Calculated properties

DFT (PBEsol) run on B2 cesium chloride, at 4.5 GPa finished: Voigt–Reuss–Hill shear modulus = 20.65 GPa, Young's modulus E in the Hill approximation = 52.93 GPa, elastic constant C11 = 62.26 GPa, elastic constant C12 = 29.54 GPa, elastic constant C44 = 24.12 GPa [lab value: CsCl (CsCl type, Pm-3m) at ambient pressure: C12 = 8.82 GPa (single crystal, 298 K, adiabatic); CsCl (Pm-3m) at ambient pressure: Young's modulus = 25 GPa, C11 = 36.44 GPa (single crystal, 298 K), C44 = 8 GPa (single crystal, 293 K, ultrasonic); CsCl (cubic, Pm-3m) at ambient pressure: shear modulus = 10 GPa (293 K, polycrystal average from single-crystal data)]
PBE+D3(BJ) run on 2H-tin(IV) sulfide [P-3m1], -1.5% uniaxial strain along [1-100] finished: Voigt–Reuss–Hill shear modulus = 23.29 GPa, Young's modulus E in the Hill approximation = 57.71 GPa, strain-induced change in total energy = 1.921 meV/atom, uniaxial stress (tension positive) = -1.662 GPa, VRH Poisson's ratio = 0.239
PET-OMAD-S (machine-learned potential) run on tetragonal platinum monosulfide, at 2.5 GPa finished: Voigt–Reuss–Hill shear modulus = 27.18 GPa, Young's modulus E in the Hill approximation = 76.80 GPa, elastic constant C11 = 192.4 GPa, elastic constant C12 = 74.05 GPa, elastic constant C13 = 149.3 GPa, elastic constant C33 = 328.4 GPa
PET-MAD-S 1.6 (machine-learned potential) run on BAl2P2As [P3m1] finished: Voigt–Reuss–Hill shear modulus = 60.29 GPa, Young's modulus E in the Hill approximation = 148.8 GPa, elastic constant C11 = 172.7 GPa, elastic constant C12 = 50.47 GPa, elastic constant C13 = 43.85 GPa, elastic constant C33 = 221.7 GPa
PET-OMAD-S (machine-learned potential) run on cubic gallium antimonide finished: Voigt–Reuss–Hill shear modulus = 26.04 GPa, Young's modulus E in the Hill approximation = 66.15 GPa, elastic constant C11 = 70.71 GPa, elastic constant C12 = 36.60 GPa, elastic constant C44 = 34.59 GPa, VRH Poisson's ratio = 0.270 [lab value: shear modulus = 35.4 GPa (zincblende, isotropic polycrystal average), Young's modulus = 76 GPa (sphalerite), C11 = 88.3 GPa, C12 = 40.4 GPa (cubic, 298 K), C44 = 43.16 GPa (single crystal, 298 K), Poisson's ratio = 0.248 (isotropic average of measured elastic constants)]
DFT (PBEsol) run on elpasolite cesium sodium yttrium chloride finished: Voigt–Reuss–Hill shear modulus = 11.39 GPa, Young's modulus E in the Hill approximation = 28.92 GPa, elastic constant C11 = 42.95 GPa, elastic constant C12 = 9.85 GPa, elastic constant C44 = 8.84 GPa
MACE-MPA-0 (machine-learned potential) run on V2TaNbC4 [P4/mmm] finished: Voigt–Reuss–Hill shear modulus = 182.9 GPa, Young's modulus E in the Hill approximation = 460.1 GPa, elastic constant C11 = 551.5 GPa, elastic constant C12 = 262.4 GPa, elastic constant C13 = 139.1 GPa, elastic constant C33 = 668.4 GPa
PET-OMAD-S (machine-learned potential) run on Zr3TaC4 [Pm-3m] finished: Voigt–Reuss–Hill shear modulus = 159.4 GPa, Young's modulus E in the Hill approximation = 390.2 GPa, largest normal-mode wavenumber at the simulation cell's Brillouin-zone center = 578.7 cm^-1, energy relative to the composition-weighted average of ZrC and TaC in their Fm-3m forms = -37.04 meV/atom, VRH Poisson's ratio = 0.224, longitudinal wave speed c_L in a polycrystal = 7.230 km/s
DFT (PBEsol) run on delafossite silver indium oxide [R-3m] finished: Voigt–Reuss–Hill shear modulus = 31.60 GPa, Young's modulus E in the Hill approximation = 87.42 GPa, elastic constant C11 = 172.7 GPa, elastic constant C12 = 73.91 GPa, elastic constant C13 = 90.44 GPa
DFT (PBEsol) run on B3 zinc(II) oxide, at 3 GPa finished: Voigt–Reuss–Hill shear modulus = 36.16 GPa, Young's modulus E in the Hill approximation = 100.9 GPa, elastic constant C11 = 182.6 GPa, elastic constant C12 = 148.9 GPa, elastic constant C44 = 59.90 GPa [lab value: ZnO (P63mc) at ambient pressure: shear modulus = 47 GPa; ZnO (wurtzite, P63mc) at ambient pressure: Young's modulus = 126 GPa (Voigt average from measured single-crystal stiffnesses)]
DFT (PBEsol) run on Zn2STe [R3m] finished: Voigt–Reuss–Hill shear modulus = 27.18 GPa, Young's modulus E in the Hill approximation = 70.81 GPa, elastic constant C11 = 101.0 GPa, elastic constant C12 = 39.40 GPa, elastic constant C13 = 35.67 GPa
DFT (PBEsol) run on BaSrTe2 [P4/mmm] finished: Voigt–Reuss–Hill shear modulus = 19.41 GPa, Young's modulus E in the Hill approximation = 48.86 GPa, largest normal-mode wavenumber at the simulation cell's Brillouin-zone center = 120.1 cm^-1, energy relative to the composition-weighted average of BaTe and SrTe in their Fm-3m forms = 20.60 meV/atom, VRH Poisson's ratio = 0.258, longitudinal wave speed c_L in a polycrystal = 3.424 km/s
DFT-LDA run on O3-sodium cobalt oxide [R-3m] finished: Voigt–Reuss–Hill shear modulus = 101.9 GPa, Young's modulus E in the Hill approximation = 254.8 GPa, elastic constant C11 = 366.6 GPa, elastic constant C12 = 107.2 GPa, elastic constant C13 = 91.75 GPa
DFT (PBEsol) run on LiPt2 [Fd-3m] finished: Voigt–Reuss–Hill shear modulus = 80.35 GPa, Young's modulus E in the Hill approximation = 205.6 GPa, elastic constant C11 = 226.4 GPa, elastic constant C12 = 119.4 GPa, elastic constant C44 = 105.5 GPa, VRH Poisson's ratio = 0.279
DFT (PBEsol) run on AlBN2 [R3m], +1.6% biaxial strain in the (0001) plane finished: Voigt–Reuss–Hill shear modulus = 125.3 GPa, Young's modulus E in the Hill approximation = 317.7 GPa, elastic constant C11 = 363.3 GPa, elastic constant C12 = 172.6 GPa, elastic constant C13 = 92.05 GPa
DFT (PBEsol) run on ZB gallium(III) arsenide finished: Voigt–Reuss–Hill shear modulus = 43.01 GPa, Young's modulus E in the Hill approximation = 107.2 GPa, elastic constant C11 = 110.4 GPa, elastic constant C12 = 50.51 GPa, elastic constant C44 = 54.83 GPa [lab value: shear modulus = 48.7 GPa, Young's modulus = 117 GPa, C11 = 118.8 GPa (single crystal, 293 K, ultrasonic), C12 = 53.2 GPa, C44 = 59.44 GPa (zincblende, single crystal, 298 K, adiabatic)]
PET-OMAD-S (machine-learned potential) run on B3 beryllium selenide finished: Voigt–Reuss–Hill shear modulus = 51.27 GPa, Young's modulus E in the Hill approximation = 125.5 GPa, elastic constant C11 = 124.0 GPa, elastic constant C12 = 51.68 GPa, elastic constant C44 = 64.75 GPa, VRH Poisson's ratio = 0.224
DFT (PBEsol) run on rock-salt BaS [Fm-3m], -0.8% biaxial strain in the (110) plane finished: Voigt–Reuss–Hill shear modulus = 26.90 GPa, Young's modulus E in the Hill approximation = 68.14 GPa, strain-induced change in total energy = 1.332 meV/atom, average in-plane stress (σ_xx + σ_yy)/2 (tensile > 0) = -0.719 GPa, VRH Poisson's ratio = 0.267
PET-MAD-S 1.6 (machine-learned potential) run on YAlN2 [P3m1] finished: Voigt–Reuss–Hill shear modulus = 42.45 GPa, Young's modulus E in the Hill approximation = 115.5 GPa, elastic constant C11 = 198.1 GPa, elastic constant C12 = 90.38 GPa, elastic constant C13 = 115.2 GPa, elastic constant C33 = 211.3 GPa
DFT (PBEsol) run on NaTlO2 [R-3m] finished: Voigt–Reuss–Hill shear modulus = 42.01 GPa, Young's modulus E in the Hill approximation = 108.1 GPa, elastic constant C11 = 170.4 GPa, elastic constant C12 = 74.05 GPa, elastic constant C13 = 44.64 GPa
PET-OMAD-S (machine-learned potential) run on cubic aluminum antimonide finished: Voigt–Reuss–Hill shear modulus = 29.35 GPa, Young's modulus E in the Hill approximation = 73.01 GPa, elastic constant C11 = 74.40 GPa, elastic constant C12 = 34.00 GPa, elastic constant C44 = 37.71 GPa, largest normal-mode wavenumber at the simulation cell's Brillouin-zone center = 339.8 cm^-1 [lab value: shear modulus = 32.5 GPa (isotropic average), Young's modulus = 83 GPa (polycrystal, 298 K), C11 = 88.34 GPa (zinc blende, 296 K, ultrasound), C12 = 44.27 GPa (single crystal, 300 K), C44 = 41.5 GPa (single crystal, 298 K, adiabatic)]
revTPSS run on rocksalt cesium fluoride finished: Voigt–Reuss–Hill shear modulus = 9.75 GPa, Young's modulus E in the Hill approximation = 24.82 GPa, elastic constant C11 = 37.55 GPa, elastic constant C12 = 8.61 GPa, elastic constant C44 = 7.44 GPa [lab value: shear modulus = 9.61 GPa (NaCl structure, polycrystal, 298 K, Voigt-Reuss-Hill average of single-crystal constants, from single-crystal elastic constants), Young's modulus = 25.41 GPa (NaCl structure, polycrystal, 298 K, Voigt-Reuss-Hill average of single-crystal constants, from single-crystal elastic constants), C11 = 44.06 GPa (NaCl structure, single crystal, 298 K, adiabatic, ultrasonic), C12 = 13.8 GPa (NaCl structure, single crystal, 298 K, adiabatic, ultrasonic), C44 = 7.03 GPa (NaCl structure, single crystal, 298 K, adiabatic, ultrasonic)]
DFT (PBEsol) run on beryllium hydride [P42/mnm] finished: Voigt–Reuss–Hill shear modulus = 67.97 GPa, Young's modulus E in the Hill approximation = 161.5 GPa, elastic constant C11 = 132.2 GPa, elastic constant C12 = 59.04 GPa, elastic constant C13 = 39.73 GPa
DFT (PBEsol) run on sulvanite-type copper tantalum telluride finished: Voigt–Reuss–Hill shear modulus = 23.78 GPa, Young's modulus E in the Hill approximation = 58.55 GPa, elastic constant C11 = 68.57 GPa, elastic constant C12 = 20.14 GPa, elastic constant C44 = 23.49 GPa